DFT results

## Ti₂RuNiBi₂ (I4̄2d), in the Zr₂RuNiBi₂ lattice
r2SCAN results
elastic stiffness constant C33: 146.3 GPa
elastic stiffness constant C44: 35.61 GPa
VRH Poisson's ratio: 0.296
aggregate compressional wave velocity VP: 3.916 km s⁻¹
S-wave velocity of the polycrystalline material: 2.108 km s⁻¹
Debye temperature (elastic): 253.5 K

## Cs₂PbHgCl₆ (P4/mmm), P4/mmm configuration, 67% heteroatomic pairs
AM05 results
remark: doubtful: it includes the strain energy of another functional's geometry
energy relative to the ordered Fm3̄m structure: 5.565 meV/atom

## Ba₂IrO₄ (I4/mmm), in the Sr₂IrO₄ lattice
r²SCAN+SOC results
computed E_gap: 0.00 eV
expt.: Ba2IrO4 (I4/mmm): band gap = 0.11 eV (film, 295 K, optical absorption edge)

## Y3FeMg5 (P-62m)
SevenNet-l3i5 (machine-learned potential) results
remark: not the ground state; doubtful: it relaxed to a cell whose proportions differ from the given one's by over 8%
lowest zone-center optical phonon frequency (negative if imaginary): 83.45 cm⁻¹